First-principles data

According to r2SCAN+D3(BJ), Mg6ZnS7 (R-3m) (+1% uniaxial strain along [0001]) has an orientationally averaged effective hole mass (harmonic average) of 0.905 mₑ.

At the DFT (LDA) level, Li2PCl5 (No. 87) shows a ΔE_f of -1.22 eV atom⁻¹.

According to DFT-PBE, alpha-FeSO4 ([100] axis strained uniaxially by -1.2%) has a V/N of 12.1 Å3/atom. Measurements on unstrained FeSO4 (Pnma) find a volume of 11.81 Å³/atom (293 K, diffraction).

At the HSEsol level, ordered SnS0.75Se1.25 (No. 8) (biaxially strained by -1% in the (100) plane) shows a calculated lowest direct band-gap energy E_dir of 1.289 eV.

At the revPBE level, GeSiO4 (I-4) (-1.5% biaxial strain in the (110) plane) shows a calculated lowest direct band-gap energy E_dir of 4.687 eV.

According to SevenNet-0+D3(BJ) (machine-learned potential), ordered Cd0.5Zn0.5PtF6 (No. 2) has a ΔE_f of -1.63 eV atom⁻¹.

At the HSE06@PBE level, RbCa4AsO3 (No. 187) ([0001] axis strained uniaxially by +0.8%) shows a calculated lowest direct band-gap energy E_dir of 2.411 eV.

At the DFT-r2SCAN level, TiMo2SiC4 (No. 156) (P3m1 configuration, 40% heteroatomic pairs) shows a V/N of 12.2 Å3/atom.